Calculated properties

With HSE, we obtain for triclinic Hg2 S3 Se1 Si1 [P1] a calculated band gap of 1.99 eV.
Measurements on Ag1 C1 N1 O1 (Cmcm) find an optical gap of 4.0 eV (optical). Calculations on orthorhombic Ag1 C1 N1 O1 [Cmcm] with evGW0@PBEsol yield a calculated band gap of 3.76 eV.
With LAK, we obtain for monoclinic Pb1 S1 Se1 Sn1 [P2₁/m] a calculated band gap of 0.93 eV.
Calculations on hexagonal Ba1 Bi1 [P6̄m2] with HSE yield a calculated band gap of 0.00 eV.
With HSEsol, we obtain for orthorhombic Co1 Mn1 [Pmma] a calculated band gap of 0.00 eV.
With HSE12s, we obtain for YScAg4 [Cmmm] a calculated band gap of 0.00 eV.
With HSE, we obtain for trigonal Cs6 O1 S1 Te1 [P3m1] a calculated band gap of 2.72 eV.
Experimentally, unstrained NiSi (Pnma) has a band gap of 0 eV (a metal, no gap). Calculations on B20 NiSi [P2₁3] (-1.2% uniaxial strain along [001]) with HSE yield a calculated band gap of 0.00 eV.
With HSE, we obtain for rhombohedral Ca1 Ge2 Zn1 [R3̄m] a calculated band gap of 0.00 eV.
With HISS, we obtain for monoclinic Al1 Lu1 Nb2 O8 [Cm] a calculated band gap of 5.53 eV.
With HSE, we obtain for orthorhombic Al2 N1 P1 [Pmc2₁] (-1% biaxial strain in the (010) plane) a calculated band gap of 1.35 eV.
Calculations on tetragonal Al1 V1 Zn2 [P4/mmm] (on the lattice of NbZn2Al) with HSE yield a calculated band gap of 0.00 eV.
Calculations on rhombohedral Cs1 I6 La1 Rb2 [R3] with GGA-PBEsol (remark: doubtful: two programs disagree under PBEsol) yield a calculated band gap of 3.40 eV.
Calculations on tetragonal Cd2 Ga1 Li1 S4 [I4̄2m] (+1.5% biaxial strain in the (001) plane) with TASK yield a calculated band gap of 3.57 eV.
Calculations on TiCo2Ga [Fm-3m] (+1.5% biaxial strain in the (001) plane) with r²SCAN yield a calculated band gap of 0.00 eV.
Calculations on triclinic Na2 Rb2 S3 Se1 Zr1 [P1] with DD-r2SCANH yield a calculated band gap of 5.22 eV.
Calculations on RbCdIrBr4Cl2 [C2] with HISS yield a calculated band gap of 4.15 eV.
Calculations on tetragonal ordered Mg₀.₅Cd₀.₅PtIn [P4̄m2] (+1% biaxial strain in the (001) plane) with GGA-PBEsol yield a calculated band gap of 0.00 eV.
Calculations on trigonal ordered Hf₀.₅Zr₀.₂₅Ti₀.₂₅Se₂ [P3m1] with DFT-LDA yield a calculated band gap of 0.00 eV.
Calculations on orthorhombic ordered TiIn₀.₅Al₁.₅ [Cmmm] with TPSS yield a calculated band gap of 0.00 eV.
As measured, V3Sn (Pm-3n) has a band gap of 0 eV (a metal, no gap). Calculations on A15 V₃Sn with HSE yield a calculated band gap of 0.00 eV.
With DSH, we obtain for orthorhombic Hg1 S2 Se1 Zn2 [Imm2] a calculated band gap of 1.91 eV.
Calculations on MgLa2 [I4/mmm] with WC yield a calculated band gap of 0.00 eV.
Calculations on orthorhombic V1 W3 [Immm] with HSEsol+SOC yield a calculated band gap of 0.00 eV.
Calculations on orthorhombic Li2 Na1 Se9 [Imm2] with MS1 yield a calculated band gap of 0.00 eV.
As measured, Ag1 Cu1 In2 Se4 (alloy, I-42d) has a band gap of 1.09 eV (film, 300 K, optical transmission). With HSE, we obtain for tetragonal Ag1 Cu1 In2 Se4 [I4̄] a calculated band gap of 0.85 eV.
With HSE, we obtain for rhombohedral ordered Hg₀.₄Zn₀.₆S₀.₆Te₀.₄ [R3m] (on the lattice of Cd2Zn3S3Te2) a calculated band gap of 0.00 eV.
Calculations on rhombohedral In1 S2 Sc1 [R3m] (-1.2% biaxial strain in the (0001) plane) with GGA-PBEsol yield a calculated band gap of 0.00 eV.
Calculations on tetragonal Al1 B4 P4 Sb1 [I4̄] with HSE yield a calculated band gap of 1.74 eV.
Calculations on orthorhombic Al1 Ti5 [Cmmm] with HISS yield a calculated band gap of 0.00 eV.
Calculations on InSiS3 [P-31m] with r²SCAN yield a calculated band gap of 1.68 eV.
With r2SCAN50, we obtain for hexagonal Li1 N1 O1 Ti1 [P6̄m2] a calculated band gap of 4.46 eV.